DFT results

Formula, Symmetry, Case, observed, Functional, Remark, Result
Ge₂Ga₂Te₅, P-3m1, -, -, r2SCAN+rVV10, "doubtful: the k-mesh, or the interpolation on it, may be too coarse", electronic density of states near the Fermi level (within about 0.2 eV) 0.313 states/eV per atom
fluorite-type AuGa₂, -, -, -, r2SCAN, -, electronic density of states near the Fermi level (within about 0.2 eV) 0.292 states/eV per atom; mean Fermi velocity ⟨vF⟩ 11.64 10⁵ m/s; modulus of rigidity (Hill average) 18.99 GPa; VRH Young's modulus 53.11 GPa; elastic stiffness coefficient c11 102.7 GPa; elastic stiffness coefficient c12 79.86 GPa
TaTe₂ (tantalum ditelluride), Cmce, cell parameters taken from ReTe₂, "unstrained TaTe2 (C2/m): band gap = 0 eV (metallic, no gap)", r2SCAN, -, calculated Eg 0.0 eV
Zr₃N₂O₃, Cmc2₁, +1.5% equibiaxial strain in (001), -, PBEsol, -, longest Zr–X distance (X = first-shell neighbor) 2.465 Å; strain component in the direction normal to (001) -1.100 %
InY₂AlN₄, P-4m2, -0.5% uniaxial strain parallel to [100], -, PBE, -, calculated min. direct gap 0.845 eV
Al₄TeSe₂S, P3m1, cell parameters taken from Ga₄TeSe₂S, -, PBE+D3(BJ), -, elastic stiffness coefficient c33 45.42 GPa; elastic stiffness coefficient c44 13.03 GPa; Voigt-Reuss-Hill Poisson ratio ν_VRH 0.247
Cs₂CoSe₂, Ibam, "+1.6% equibiaxial strain in (100), other strain components zero", -, PET-OMat-S (machine-learned potential), not the ground state, energy difference ΔE with respect to the unstrained lattice 2.368 meV per atom; mean in-plane normal stress in the tension-positive convention 0.627 GPa
Li₆F₅Br, P2/m, -, -, rev-vdW-DF2, -, electron effective mass m* 0.73 m_0